At the HSE06@PBE level, BaPbHf2O6 (space group P4/mmm) ((001) in-plane biaxial strain of -2.4%, no out-of-plane cell relaxation) shows a calculated Eg of 4.67 eV. According to GW (G0W0 from PBE), NaCl-type KBr has a calculated Eg of 6.96 eV. Experiment gives it a band gap of 7.4 eV (rock salt, mostly low-temperature values). At the HSE06@PBE level, ordered AlP0.5As0.5 (space group R3m) (at 4 GPa) shows a calculated Eg of 2.01 eV. At the DFT-HSE06 level, AgThCuS3 (space group Cmcm) shows a calculated Eg of 2.61 eV. At the revPBE level, Nb2O5 (space group I4/mmm) shows a calculated Eg of 1.09 eV. In the lab, Nb2O5 (phase not stated) shows a band gap of 3.4 eV (n-type). According to GLLB-SC, MoSSe (space group P-6m2) ((0001) in-plane biaxial strain of +3%, no out-of-plane cell relaxation) has a calculated Eg of 0.30 eV. In the lab, MoSSe (P3m1) shows a band gap of 1.96 eV (film, 1 layer, 13 K, scanning tunnelling spectroscopy). At the DFT-PBE level, TaNbO5 (space group Immm) shows a calculated Eg of 1.87 eV. At the GW (G0W0 from PBE) level, ordered Sn0.5Ge0.5O2 (space group Cmmm) (-1.5% [001] uniaxial strain) shows a calculated Eg of 2.73 eV. At the DFT-r2SCAN level, VWO5 (space group Amm2) (same cell size and shape as IrWO5) shows a calculated Eg of 0.00 eV. At the HSE06@PBE level, ordered W0.75Mo0.25Se2 (space group Pmm2) shows a calculated Eg of 1.27 eV. According to DFT-PBE, Zn (space group R-3m) has a calculated Eg of 0.00 eV. Experiment gives Zn (P63/mmc) a band gap of 0 eV (a metal, no gap). According to rSCAN, a 2D form of ZnH2O2 has a calculated Eg of 2.87 eV. According to DFT-PBE, PdCoSe2 (space group R-3m) (+2.4% biaxial strain in the (0001) plane, other dimensions held) has a calculated Eg of 0.00 eV. At the DFT-HSE06 level, Hf2Sn2S7Se (space group Cm) shows a calculated Eg of 1.02 eV. According to DFT-PBEsol, Sr2ZrRuO6 (space group P4/mmm) (-1.5% uniaxial strain along [001]) has a calculated Eg of 0.00 eV. According to DFT (LDA), CoNiGe4 (space group R-3m) (+0.5% [0001] uniaxial strain) has a calculated Eg of 0.00 eV. According to HSE06@PBE, Ge4N4OS (space group Cm) (-1% [010] uniaxial strain) has a calculated Eg of 4.13 eV. At the GLLB-SC level, ordered Sn0.75Ge0.25O (space group C2/m) (at 4.5 GPa) shows a calculated Eg of 2.42 eV. According to DFT-PBEsol, ZrS2 (space group P21/c) has a calculated Eg of 0.53 eV. Experiment gives ZrS2 (phase not stated) a band gap of 1.68 eV (single crystal, 298 K, indirect, E perpendicular to c, optical transmission). According to HSE06@PBE, GaBP2 (space group R3m) (+0.5% [0001] uniaxial strain) has a calculated Eg of 1.06 eV. At the DFT-PBEsol level, Ta2Nb4C3 (space group P-3m1) (-0.75% [1-100] uniaxial strain) shows a calculated Eg of 0.00 eV. At the HSE06@PBE level, a 2D form of WMoSe3Te (uniaxial Δa/a0 = -1.5%, with a the shortest lattice vector) shows a calculated Eg of 1.87 eV. According to GW (G0W0 from PBE), Mo2SSe2Te (space group P3m1) (-1.5% [0001] uniaxial strain) has a calculated Eg of 0.76 eV. According to DFT-r2SCAN, YFeO3 (space group P63/mmc) (AFM, alternating (0001) planes) has a calculated Eg of 0.28 eV. When YFeO3 (Pnma) is measured, the band gap is 2.6 eV (n-type).